Calculated properties

| Compound | Symmetry | System | Functional | Remark | Result | experiment |
|---|---|---|---|---|---|---|
| WVSTe3 | P3m1 | no spin | MGGAC | - | DOS within ~0.4 eV of E_F 0.452 states/eV per atom | - |
| Ni9FeZr2 | P4/mmm | - | HISS | - | calculated band-gap energy 0.00 eV | - |
| Pt3V | Pmmn | - | SCAN | doubtful: it includes the strain energy of another functional's geometry | E_f -0.60 eV/atom | Pt3V (I4/mmm): formation enthalpy -110 kJ/mol (direct synthesis calorimetry at 1473 K) |
| Hf4N5 | C2/m | - | DFT (r2SCAN) | - | volumetric mass density 11.35 g/cm³; mean nearest-neighbour distance 2.134 angstrom; cell parameter along the b axis 3.182 angstrom; length of lattice vector c 8.004 angstrom; ∠(a, c) of the conventional cell 122.2 °; ⟨d_NN⟩ (Hf site, 6-fold coordination) 2.226 angstrom | - |
| Co7Rh5 | P3m1 | - | DFT (r2SCAN) | - | DOS within ~0.4 eV of E_F 0.826 states/eV per atom; spin polarisation of the electronic states near the Fermi level -41.55 %; maximum local spin moment 2.201 μB | - |
| BaSrRhH5 | Imm2 | +2.4% uniaxial strain along [100], other dimensions held | DFT-PBEsol | - | calculated band-gap energy 0.44 eV | - |
| Al2Ru | I4/mmm | under biaxial strain of -1.5% in the (100) plane | DFT-PBEsol | - | strain energy per atom 6.754 meV per atom; mean in-plane stress σ_∥ (positive = tensile) -5.230 GPa | - |
| ZnCd2MgTe4 | P-42m | - | DFT-PBEsol | without LO-TO splitting | maximum zone-center phonon frequency (no LO-TO splitting) 254 cm⁻¹ | - |
| Fe6NiCo | Cmmm | +4.5% [010]/[100] shear strain | MEAM (force field) | - | strain energy per atom 9.479 meV per atom; tangential stress 5.827 GPa | - |
| BaP | P-6m2 | - | DFT-PBEsol | - | E_f -0.99 eV/atom | - |
| Al3Cu2NiHfSc2 | Amm2 | under biaxial strain of +2.4% in the (001) plane | DFT (r2SCAN) | - | calculated band-gap energy 0.00 eV | - |
| Pt6MnLi5 | Immm | FM | DFT-PBEsol | - | net magnetization 0.33 μB per atom | - |
| V3CrP4 | Pm | under biaxial strain of +1% in the (001) plane | PBEsol+DMFT | - | largest paramagnetic-state d-shell local moment at long times 0.338 μB; max. instantaneous d moment 1.997 μB; quasiparticle mass enhancement 1/Z 1.347 | - |
| TaNb2MoC4 | Cm | +5.4% shear strain between [100] and [010] | r2SCAN-L | - | DOS within ~0.2 eV of E_F 0.287 states/eV per atom | - |
| Zn2SbTi3O8 | R-3m | - | DFT-PBEsol | - | bulk modulus B 148 GPa | - |
| wurtzite beryllium oxide | P63mc | -2.4% strain applied along the [1-100] axis | MS1 | - | calculated smallest direct gap 8.545 eV | unstrained BeO (wurtzite, P63mc): band gap 10.6 eV |
| B2 quicklime | - | at 6 gigapascals | AM05 | - | volume per atom 11.6 Å³ per atom | CaO (Fm-3m) at ambient pressure: volume 13.95 Å³/atom (298 K, diffraction) |
| Te3As4 | R-3m | under biaxial strain of -2.4% in the (0001) plane | r2SCAN+D4 | - | calculated band-gap energy 0.00 eV | - |
| Ga2ZnMgSc4 | P4/mmm | - | SevenNet-0 (machine-learned potential) | - | second-order elastic constant C44 25.17 GPa; Poisson's ratio (Hill) 0.409; v_L (polycrystal) 4.622 km s⁻¹; shear sound speed (polycrystalline) 1.812 km s⁻¹; Debye temperature from elastic constants 225.7 K | - |
| Sr2CoAuIn4 | Amm2 | - | WC | - | DOS within ~0.2 eV of E_F 0.634 states/eV per atom | - |
| AlErP2O8 | I-4m2 | at the lattice parameters of ErScP2O8 | DFT-PBEsol | - | maximum local spin moment 2.901 μB | - |
| Ga4Mg5Au | R-3m | - | DFT (r2SCAN) | - | E_f -0.14 eV/atom | - |
| BiPOS2 | P4/nmm | at 2 gigapascals | vdW-DF2 | - | calculated band-gap energy 0.41 eV | - |
| InCuSiTe4 | I-4 | - | hybrid DFT (HSE06) | - | E_f -0.29 eV/atom | - |